DFT results

derived from a search for surface states (r2SCAN+rVV10) gives CdSc2Se4 [Fd-3m] a fraction of the bulk semilocal band gap retained at the surface of 77 %.

r²SCAN gives Ir$_3$Ge [I4/mcm, #140] a mean atomic volume of 14 Å3/atom.

r²SCAN predicts that Ta5Co [Cmmm] has a shear elastic modulus of 76 GPa and a Young's modulus of 202 GPa.

evGW0 from r2SCAN gives orthorhombic InVO$_4$ a minimum direct band gap (evGW0) of 5.82 eV.

r²SCAN gives Ta16CdC8As7 [P-6m2] a shear elastic modulus of 130 GPa and a Young's modulus of 328 GPa.

HSE06 gives Ba3Ga3N5 [C2/c] a calculated lowest direct bandgap of 2.65 eV.

the study of a defect (r2SCAN+rVV10, against HSE06's band edges) gives Si on S's site in Ag2Ga2Te3S [C2] a ΔH$_f$ of the defect at E$_F$ = E$_{VBM}$ + E$_g$/2 in its most favorable growth limit of 2.27 eV and a defect formation energy E$_f$ (most stable site, E$_F$ at mid-gap, growth conditions favoring the defect) of 2.27 eV.

r2SCAN+rVV10 predicts that Ge$_7$WTe$_{16}$ [I$\bar{4}$, #82] has a shear elastic modulus of 12 GPa and a Young's modulus of 29 GPa.

an estimate of Ce³⁺'s light (PBEsol ΔSCF and a learned potential's force constants) predicts that BaLaGa$_3$O$_7$ [Cmm2, #35] has an estimated Ce³⁺ Stokes shift of 0.23 eV and an estimated spectral width of each of the two luminescence bands of trivalent cerium at 300 K of 200 meV.

HSE06 gives ordered CdTe$_{0.25}$Se$_{0.75}$ [Pmm2, #25] a formation enthalpy of -0.7 eV/atom.

r²SCAN gives the (0001) surface of CaCu2Si [P63/mmc] a surface energy σ of 1.0 J/m².

band alignment (HSE06, as a correction to r2SCAN+rVV10) gives the (010) Tb(SeO$_3$)Cl surface [Pnma, #62] (against: GaN) (remark: 4f levels left out) a HSE06 CBO vs. GaN of 0.82 eV, a HSE06 VBO for holes coming from GaN of 1.91 eV and a lower of the HSE06 electron and hole injection barriers from GaN of 0.82 eV.

r²SCAN gives the (010) Sr$_4$Ti$_5$Si$_4$O$_{22}$ surface [C2/m, #12] a surface energy σ of 1.3 J/m².

GGA-PBEsol predicts that the (111) ScZr$_3$N surface [Pm$\bar{3}$m, #221] has an E$_{vac}$ − E$_F$ of 4.1 eV.

r²SCAN gives cassiterite (SnO$_2$) a formation enthalpy of -1.9 eV/atom. Experimentally, it has a formation enthalpy of -138.8 kcal/mol (rutile).

r²SCAN predicts that Tb$_4$ZnSi$_3$ [Imm2, #44] (NSP calculation) has a formation enthalpy of -0.8 eV/atom.

BEEF-vdW, on RPBE's structures predicts that the (121) surface of Fe4Ga [I4/m] has an E$_{ads}$(H) from BEEF-vdW of -0.60 eV, an E$_{ads}$(N) from BEEF-vdW of -0.71 eV and a BEEF-vdW adsorption energy of H relative to that of N of 0.11 eV.

r2SCAN+U, scaled to measurement predicts that CaZn$_2$F$_6$ [Pbcn, #60] (ion: Mn2+, site: Ca) has a photoluminescence (PL) emission energy of divalent manganese from r2SCAN with a Hubbard U correction of 2.242 eV.

r2SCANh predicts that Ag16Ga7SbB8S32 [I-4] has a calculated E$_g$^SOC of 1.82 eV, a density of 4.69 g/cm^3 and a formation energy with respect to competing phases of 46 meV per atom.

r²SCAN predicts that the (0001) ordered In$_{0.5}$Ga$_{0.5}$O surface [R$\bar{3}$m, #166] has a surface energy σ of 0.5 J/m².

r2SCAN+rVV10 gives AuInSe$_2$ [Ibam, #72] a K$_0$ of 27 GPa.

r²SCAN predicts that VRh [Cmmm, #65] has a formation enthalpy of -0.4 eV/atom.

r²SCAN gives Y$_3$InN$_2$ [P6$_3$/mmc, #194] a density of 5.98 g/cm^3, a formation energy with respect to competing phases of 49 meV per atom, a cohesive energy of the solid of 5.53 eV/atom and a density of states at the Fermi level of 0.32 per eV per atom.

r²SCAN predicts that the (001) surface of Ta4NiB [P4/mcc] (no spin) has a surface energy σ of 3.0 J/m².

RPBE gives the (11$\bar{2}$) Pd$_5$B surface [P2$_1$/c, #14] a surface energy σ of 1.2 J/m².

r2SCAN+rVV10, against HSE06's band edges predicts that oxygen in an interstitial position in ordered Mg$_{0.25}$Cd$_{0.75}$Te [P$\bar{4}$3m, #215] has an acceptor CTL w.r.t. VBM of 1.37 eV and a deepest defect level measured from the nearest band edge of 0.62 eV.

r²SCAN gives Ag$_2$CdIn$_2$S$_5$ [C222$_1$, #20] a magnetic moment per atom of 0.0 μB/atom.

GGA-PBEsol predicts that La$_4$GeSe$_3$ [I4/mmm, #139] has a K$_0$ of 72 GPa.

r2SCAN+rVV10 predicts that PtGa$_3$(NO$_2$)$_4$(NO$_3$)$_{16}$ [C2, #5] (remark: the magnetic order is undecided) has a magnetic moment per atom of 0.0 μB/atom.

r²SCAN predicts that Ca$_2$Ni$_3$O$_8$ [C2/m, #12] has an electron density-of-states effective mass of 5.90 mₑ, a hole density-of-states effective mass of 11.20 mₑ, a smallest splitting between the lowest and next conduction bands near the conduction band minimum of 0.18 eV, an electron effective mass in the lightest direction of 1.06 mₑ, a m*$_e$ along the heaviest axis of 13.88 mₑ and an abs(E$_c$↑ − E$_c$↓) of 0.00 eV.

r²SCAN gives GdCu2 [Imma] a calculated bandgap of 0.0 eV.

r²SCAN predicts that Ru$_5$Ir$_4$ [R$\bar{3}$m, #166] has a formation enthalpy of 0.0 eV/atom.